DFT results

- monoclinic ordered GaP<sub>0.8</sub>As<sub>0.2</sub> (Cm): HSE06@PBE theoretical smallest direct gap 2.365 eV [measured: GaP0.8As0.2 (alloy, F-43m): smallest direct gap 2.44 eV (polycrystal, 1e+17 carriers per cm³, 300 K, electroreflectance)]
- β-quartz SiO<sub>2</sub>, uniaxial strain ε = +1% along [1-100]: r²SCAN volume 13.7 Å³ per atom [measured: unstrained SiO2 (P6222): volume 13.23 Å³/atom (diffraction)]
- hexagonal ordered Zr<sub>0.5</sub>Ti<sub>0.5</sub>N (P-6m2), +1.5% biaxial strain parallel to (0001): DFT-LDA (remark: without LO-TO splitting) highest zone-center phonon frequency 694 cm⁻¹
- BiSbSe<sub>3</sub>, ultrathin sheet: optB86b-vdW theoretical smallest direct gap 1.099 eV
- perovskite KTaO<sub>3</sub>, -0.8% biaxial strain parallel to (001): PBE0@PBE theoretical smallest direct gap 5.212 eV [measured: unstrained KTaO3 (Pm-3m): smallest direct gap 4.15 eV (295 K, spectroscopic ellipsometry)]
- tetragonal ordered CdSe<sub>0.8</sub>Te<sub>0.2</sub> (I-4m2), at the lattice parameters of Hg<sub>5</sub>Se<sub>4</sub>Te: r²SCAN mean distance to the nearest neighbour 2.702 Å, mean distance from the Cd site to its 4 nearest neighbours 2.716 Å
- Hg2Zn2SeSTe2 (P3m1): GGA-PBE volume 29.4 Å³ per atom
- cubic MnPtAs (F-43m), FM ordering: MS2 volume 17.5 Å³ per atom
- 1T-PtSe<sub>2</sub> (P-3m1): r2SCAN+rVV10 (remark: without LO-TO splitting) highest zone-center phonon frequency 227 cm⁻¹
- PbGeCSi (P3m1), -3.6% biaxial strain in the (0001) plane, other dimensions held: GGA-PBEsol mean distance to the nearest neighbour 2.177 Å, shortest distance from C to its first shell of neighbours 1.861 Å, longest distance from C to its first shell of neighbours 2.261 Å
- rhombohedral RuCoSi<sub>4</sub> (R-3m), at 4.5 gigapascals: GGA-PBEsol density of states within about 0.2 eV of the Fermi level 0.350 states/eV per atom
- HgGaAl4Se8 (F-43m): GGA-PBEsol density 5.313 g/cm³, mean distance to the nearest neighbour 2.559 Å, lattice constant a 10.81 Å, mean distance from the Ga site to its 4 nearest neighbours 2.559 Å
- Au3Ag2Sn (C2/m), -0.5% biaxial strain in the (001) plane: r²SCAN density of states within about 0.2 eV of the Fermi level 0.227 states/eV per atom, energy relative to the unstrained cell 0.507 meV/atom, mean in-plane stress, positive in tension -0.980 GPa
- GeSi9 (I-4m2), +0.8% uniaxial strain along [100]: GGA-PBEsol volume 20.4 Å³ per atom
- trigonal Al<sub>3</sub>As<sub>2</sub>Sb (P3m1): PET-OMat-S+D3(BJ) (machine-learned potential) shear modulus (Hill average) 34.67 GPa, Young's modulus (Hill average) 88.36 GPa, elastic constant C11 116.6 GPa, elastic constant C12 41.02 GPa, elastic constant C13 35.57 GPa, elastic constant C33 129.6 GPa
- Cu2Fe2PAs (P4mm): PET-OMat-S (machine-learned potential) lowest optical phonon at the zone centre (negative if imaginary) 89.65 cm⁻¹
- tetragonal Pb<sub>2</sub>TiNbO<sub>6</sub> (P4/mmm), -0.75% biaxial strain parallel to (001): MACE-MPA-0 (machine-learned potential) volume 13.2 Å³ per atom
- HfSi5N8 (Pm): GGA-PBE volume 11.6 Å³ per atom
- ordered Zr<sub>0.5</sub>Ti<sub>0.5</sub>SnS<sub>4</sub>, ultrathin sheet: GGA-PBEsol lattice constant a 6.193 Å, lattice constant b 7.231 Å, mean distance to the nearest neighbour 2.463 Å, height between the outermost atoms 2.936 Å, shortest distance from Ti to its first shell of neighbours 2.372 Å, longest distance from Ti to its first shell of neighbours 2.550 Å
- monoclinic MgFe<sub>4</sub>Ag<sub>3</sub>O<sub>8</sub> (C2/m): r²SCAN largest spin moment on one atom 4.060 μB
- monoclinic ordered Sc<sub>0.25</sub>Ga<sub>0.25</sub>Al<sub>0.5</sub>N (Pm), +2.25% axial strain along [010] at fixed cross-section: GGA-PBEsol (remark: without LO-TO splitting) highest zone-center phonon frequency 719 cm⁻¹
- YTe (P-6m2), +1.5% biaxial strain in the (0001) plane: MACE-MPA-0 (machine-learned potential) lowest optical phonon at the zone centre (negative if imaginary) 128.5 cm⁻¹
- cubic Na<sub>3</sub>SbSe<sub>4</sub>: DFT-LDA lowest optical phonon at the zone centre (negative if imaginary) 59.27 cm⁻¹
- cubic PbF<sub>2</sub> (Fm-3m): GGA-PBE lowest optical phonon at the zone centre (negative if imaginary) 98.52 cm⁻¹, mean electronic relative permittivity 3.287, long-wavelength refractive index (mean over directions) 1.813, birefringence (extraordinary less ordinary index) 0.000 [measured: electronic permittivity 2.9 (fluorite, approximate value), refractive index 1.767 (CaF2 type, at 589 nm)]
- cubic TaMo<sub>3</sub>C<sub>4</sub> (Pm-3m): MACE-MPA-0 (machine-learned potential) lowest optical phonon at the zone centre (negative if imaginary) -136.9 cm⁻¹
- orthorhombic WReO<sub>6</sub> (Pmma), +3% axial strain along [100] at fixed cross-section: GGA-PBEsol density of states within about 0.4 eV of the Fermi level 0.141 states/eV per atom, uniaxial stress, positive in tension 11.85 GPa
- TiZr<sub>2</sub>S<sub>4</sub>Se<sub>2</sub>, ultrathin sheet: r²SCAN electron affinity 5.47 eV
- Al2SeS, sheet: PBEsol+D3(BJ) (remark: doubtful) ionization potential 5.78 eV
- rhombohedral Sc<sub>2</sub>O<sub>3</sub> (R3m): rigid-ion Morse (force field) volume 12.7 Å³ per atom [measured: Sc2O3 (Ia-3): volume 11.89 Å³/atom (296 K, diffraction)]
- monoclinic ordered Sn<sub>0.5</sub>Si<sub>0.5</sub>O<sub>2</sub> (P2<sub>1</sub>/c), uniaxial strain ε = +1% along [100]: rigid-ion Morse (force field) energy relative to the unstrained cell 1.039 meV/atom, uniaxial stress, positive in tension 3.303 GPa
- tetragonal ScLiC<sub>2</sub> (P4/nmm): PET-OMat-S (machine-learned potential) volume 10.8 Å³ per atom
- HfWO5 (Pmn21), +0.5% biaxial strain in the (010) plane: DFT-LDA longest distance from W to its first shell of neighbours 2.072 Å, strain normal to the (010) plane -0.239 %